{"compound": "PdCoNb", "space_group": "Imm2, #44", "method": "vdW-DF3-opt2", "atomic volume [Å³ per atom]": 14.4}
{"compound": "chalcopyrite CuBSe2", "system": "uniaxial [001] strain of -3%", "method": "PBEsol+D3", "strain energy per atom [meV per atom]": 3.105, "applied uniaxial stress (σ > 0 for tension) [GPa]": -2.058}
{"compound": "cubic pyrochlore Ta2Ca2O7", "system": "at 2.5 GPa", "measured": "Ta2Ca2O7 (Fd-3m) at ambient pressure: volume = 12.67 Å³/atom (diffraction)", "method": "PBEsol", "atomic volume [Å³ per atom]": 12.6}
{"compound": "As2S5", "space_group": "Fdd2, #43", "measured": "As2S5 (amorphous): longitudinal speed of sound = 2.22 km/s", "method": "LDA", "hole effective mass (harmonic mean over directions) [m_e]": 0.621, "G_Hill [GPa]": 8.46, "E_Hill [GPa]": 21.50, "Poisson's ratio (Voigt–Reuss–Hill average)": 0.271, "longitudinal wave speed c_L in a polycrystal [km s⁻¹]": 2.986}
{"compound": "Ga2In3As4Sb", "space_group": "R3m, #160", "method": "HSE06", "remark": "doubtful: it includes the strain energy of another functional's geometry", "ΔH_f [eV per atom]": -0.31}
{"compound": "1T-PtS2", "method": "HSE06+D3", "theoretical direct band gap [eV]": 1.735}
{"compound": "Ba2LaSbO6", "space_group": "Fm-3m", "method": "r2SCAN-L", "ΔH_f [eV per atom]": -2.81}
{"compound": "SnAl2Pd9", "space_group": "P-3m1, #164", "method": "HISS", "B_0 [GPa]": 172}
{"compound": "Sr4Ba2Se3Te3", "space_group": "C2/m, #12", "method": "vdW-DF3-opt1", "hole effective mass (harmonic mean over directions) [m_e]": 0.404}
{"compound": "NbAlO4", "space_group": "P2/c, #13", "method": "r2SCAN", "remark": "without LO-TO splitting", "highest-frequency Γ mode without LO–TO splitting [cm^-1]": 849}
{"compound": "alpha-Bi2O3", "space_group": "P21/c, #14", "system": "(001) biaxial strain, ε = -0.8%", "measured": "unstrained Bi2O3 (β, tetragonal, P-421c): band gap = 2.58 eV", "method": "B3LYP", "theoretical direct band gap [eV]": 3.993}
{"compound": "LuGeNO2", "space_group": "Imma, #74", "method": "MACE-MPA-0 (machine-learned potential)", "ΔH_f [eV per atom]": -1.88}